Computed values

F6 Ga1 K1 Ni1 (P312, #149) by HSE06 (remark: without scattering by spins) -> κ_lat (a axis, 300 K, HSE06 BTE) 3.97 W m-1 K-1, κ_L along b at 300 K (BTE, HSE06) 3.97 W m-1 K-1, κ_L along c at 300 K (HSE06, phonon BTE) 1.08 W m-1 K-1, isotopically pure mean κ_L at 300 K (HSE06, BTE) 3.02 W m-1 K-1, κ_L along the highest-κ_L direction (BTE, HSE06, 300 K) 3.97 W m-1 K-1
scheelite-type LaAsO₄ by HSE06 -> κ_lat (a axis, 300 K, HSE06 BTE) 6.48 W m-1 K-1, κ_L along b at 300 K (BTE, HSE06) 6.48 W m-1 K-1, κ_L along c at 300 K (HSE06, phonon BTE) 4.53 W m-1 K-1, phonon mean free path at which the normalized cumulative κ_L reaches 0.5 (BTE with HSE06, T = 300 K) 24.7 nm, isotopically pure mean κ_L at 300 K (HSE06, BTE) 5.83 W m-1 K-1, fractional four-phonon scattering rate Γ_4/Γ_tot of heat-carrying phonons at 300 K from the HSE06 Boltzmann transport equation (BTE) 3.6 %
ordered GdI₀.₅Cl₂.₅ (Pm, #6) by HSE06+D3 (remark: without scattering by spins) -> κ_lat (a axis, 300 K, HSE06 BTE) 0.97 W m-1 K-1, κ_L along b at 300 K (BTE, HSE06) 2.08 W m-1 K-1, κ_L along c at 300 K (HSE06, phonon BTE) 0.90 W m-1 K-1, κ_L along the highest-κ_L direction (BTE, HSE06, 300 K) 2.08 W m-1 K-1, isotopically pure mean κ_L at 300 K (HSE06, BTE) 1.29 W m-1 K-1
columbite-type CaNb₂O₆ by HSE06 -> κ_lat (a axis, 300 K, HSE06 BTE) 2.93 W m-1 K-1, κ_L along b at 300 K (BTE, HSE06) 2.86 W m-1 K-1, κ_L along c at 300 K (HSE06, phonon BTE) 5.58 W m-1 K-1, phonon mean free path at which the normalized cumulative κ_L reaches 0.5 (BTE with HSE06, T = 300 K) 18.3 nm, isotopically pure mean κ_L at 300 K (HSE06, BTE) 3.82 W m-1 K-1, fractional four-phonon scattering rate Γ_4/Γ_tot of heat-carrying phonons at 300 K from the HSE06 Boltzmann transport equation (BTE) 6.7 %
chalcopyrite LiInSe₂ by HSE06 -> κ_lat (a axis, 300 K, HSE06 BTE) 6.52 W m-1 K-1, κ_L along b at 300 K (BTE, HSE06) 6.52 W m-1 K-1, κ_L along c at 300 K (HSE06, phonon BTE) 9.15 W m-1 K-1, phonon mean free path at which the normalized cumulative κ_L reaches 0.5 (BTE with HSE06, T = 300 K) 107.3 nm, isotopically pure mean κ_L at 300 K (HSE06, BTE) 7.58 W m-1 K-1, fractional four-phonon scattering rate Γ_4/Γ_tot of heat-carrying phonons at 300 K from the HSE06 Boltzmann transport equation (BTE) 17.4 % [observed: LiInSe2 (Pna21): thermal conductivity 4.9 W/(m K) (295 K)]
Ag2 Ga1 In1 S4 (I4̄2m, #121) by HSE06 -> κ_lat (a axis, 300 K, HSE06 BTE) 2.11 W m-1 K-1, κ_L along b at 300 K (BTE, HSE06) 2.11 W m-1 K-1, κ_L along c at 300 K (HSE06, phonon BTE) 1.68 W m-1 K-1, phonon mean free path at which the normalized cumulative κ_L reaches 0.5 (BTE with HSE06, T = 300 K) 26.4 nm, isotopically pure mean κ_L at 300 K (HSE06, BTE) 1.97 W m-1 K-1, fractional four-phonon scattering rate Γ_4/Γ_tot of heat-carrying phonons at 300 K from the HSE06 Boltzmann transport equation (BTE) 27.5 %
Se1 Zn1 (P6₃mc, #186) by HSE06 -> κ_lat (a axis, 300 K, HSE06 BTE) 15.69 W m-1 K-1, κ_L along b at 300 K (BTE, HSE06) 15.69 W m-1 K-1, κ_L along c at 300 K (HSE06, phonon BTE) 12.22 W m-1 K-1, phonon mean free path at which the normalized cumulative κ_L reaches 0.5 (BTE with HSE06, T = 300 K) 123.0 nm, isotopically pure mean κ_L at 300 K (HSE06, BTE) 15.32 W m-1 K-1, fractional four-phonon scattering rate Γ_4/Γ_tot of heat-carrying phonons at 300 K from the HSE06 Boltzmann transport equation (BTE) 13.8 % [observed: Se1 Zn1 (F-43m): thermal conductivity 0.19 W/(cm K) (300 K, lattice part); Se1 Zn1 (sphalerite, F-43m): thermal conductivity 19 W/(m K)]
O10 Ru3 Sr2 (C2, #5) by HSE06 (remark: without scattering by spins, k-mesh untested) -> κ_lat (a axis, 300 K, HSE06 BTE) 1.62 W m-1 K-1, κ_L along b at 300 K (BTE, HSE06) 3.16 W m-1 K-1, κ_L along c at 300 K (HSE06, phonon BTE) 3.43 W m-1 K-1, isotopically pure mean κ_L at 300 K (HSE06, BTE) 2.67 W m-1 K-1, κ_L along the highest-κ_L direction (BTE, HSE06, 300 K) 3.43 W m-1 K-1
O4 P1 Sc1 (Cmcm, #63) by HSE06 -> κ_lat (a axis, 300 K, HSE06 BTE) 11.47 W m-1 K-1, κ_L along b at 300 K (BTE, HSE06) 6.74 W m-1 K-1, κ_L along c at 300 K (HSE06, phonon BTE) 9.03 W m-1 K-1, phonon mean free path at which the normalized cumulative κ_L reaches 0.5 (BTE with HSE06, T = 300 K) 23.1 nm, isotopically pure mean κ_L at 300 K (HSE06, BTE) 9.09 W m-1 K-1, fractional four-phonon scattering rate Γ_4/Γ_tot of heat-carrying phonons at 300 K from the HSE06 Boltzmann transport equation (BTE) 6.4 %
Ag1 Al1 Cd2 S4 (I4̄2m, #121) by HSE06 -> κ_lat (a axis, 300 K, HSE06 BTE) 2.87 W m-1 K-1, κ_L along b at 300 K (BTE, HSE06) 2.87 W m-1 K-1, κ_L along c at 300 K (HSE06, phonon BTE) 2.73 W m-1 K-1, phonon mean free path at which the normalized cumulative κ_L reaches 0.5 (BTE with HSE06, T = 300 K) 111.5 nm, isotopically pure mean κ_L at 300 K (HSE06, BTE) 2.84 W m-1 K-1, fractional four-phonon scattering rate Γ_4/Γ_tot of heat-carrying phonons at 300 K from the HSE06 Boltzmann transport equation (BTE) 26.4 %
RbInTe2 (I4/mcm) by HSE06 -> κ_lat (a axis, 300 K, HSE06 BTE) 0.48 W m-1 K-1, κ_L along b at 300 K (BTE, HSE06) 0.48 W m-1 K-1, κ_L along c at 300 K (HSE06, phonon BTE) 1.86 W m-1 K-1, phonon mean free path at which the normalized cumulative κ_L reaches 0.5 (BTE with HSE06, T = 300 K) 8.2 nm, isotopically pure mean κ_L at 300 K (HSE06, BTE) 0.95 W m-1 K-1, fractional four-phonon scattering rate Γ_4/Γ_tot of heat-carrying phonons at 300 K from the HSE06 Boltzmann transport equation (BTE) 20.2 %
Cr3 In1 Mg2 S8 (R3̄m, #166) by HSE06 (remark: without scattering by spins) -> κ_lat (a axis, 300 K, HSE06 BTE) 11.71 W m-1 K-1, κ_L along b at 300 K (BTE, HSE06) 11.71 W m-1 K-1, κ_L along c at 300 K (HSE06, phonon BTE) 12.25 W m-1 K-1, isotopically pure mean κ_L at 300 K (HSE06, BTE) 12.02 W m-1 K-1, κ_L along the highest-κ_L direction (BTE, HSE06, 300 K) 12.25 W m-1 K-1